Calculated properties

crystal	symmetry	system	method	result	expt.
hexagonal Nb3TiS6	P6322, #182	point defect P_S, substitution level 1/24	r²SCAN	a-axis lattice constant 5.800 angstrom; length of lattice vector c 12.46 angstrom; mean dopant–neighbour distance over the 4 closest atoms 2.473 angstrom	-
trigonal Sn3GeS2Se6	P3m1, #156	-	r2SCAN+D3(BJ)	a-axis lattice constant 3.728 angstrom; length of lattice vector c 24.49 angstrom	-
monoclinic RhSbO4	P21/c, #14	-	r²SCAN	a-axis lattice constant 5.563 angstrom; b 4.633 angstrom; length of lattice vector c 5.624 angstrom; lattice angle β of the conventional cell 112.2 deg	-
rhombohedral SnTlFe2O6	R3, #146	point defect Mn_Fe (site 2 of 2), substitution level 1/8	r²SCAN	a-axis lattice constant 5.364 angstrom; length of lattice vector c 14.22 angstrom; mean dopant–neighbour distance over the 6 closest atoms 2.167 angstrom; volume change per atom 0.347 %	-
orthorhombic Ca2BN2F	Pnma, #62	-	r²SCAN	a-axis lattice constant 9.153 angstrom; b 3.649 angstrom; length of lattice vector c 9.945 angstrom; ρ_calc 2.759 g/cm³; avg. NN distance r_NN 1.839 angstrom; separation of the closest pair of atoms 1.323 angstrom	a = 9.182, b = 3.649, c = 9.966 Å (diffraction, on the paper's own axes), density = 2.745 g/cm³ (orthorhombic, from X-ray cell)
A15 SnTa3	-	point defect Be_Sn, doped with 12.5% beryllium	r²SCAN	a-axis lattice constant 5.269 angstrom; mean dopant–neighbour distance over the 12 closest atoms 2.841 angstrom; volume change per atom -1.434 %	-
monoclinic Ti2NbTe6	C2/m, #12	-	r2SCAN+rVV10	a-axis lattice constant 17.60 angstrom; b 3.733 angstrom; length of lattice vector c 8.180 angstrom; ρ_calc 6.289 g/cm³; avg. NN distance r_NN 2.768 angstrom; lattice angle β of the conventional cell 110.4 deg	-
orthorhombic Ag2GeSbS4	Pmn21, #31	-	r²SCAN	a-axis lattice constant 9.751 angstrom; b 6.201 angstrom; length of lattice vector c 5.973 angstrom; ρ_calc 4.951 g/cm³; avg. NN distance r_NN 2.431 angstrom; separation of the closest pair of atoms 2.354 angstrom	-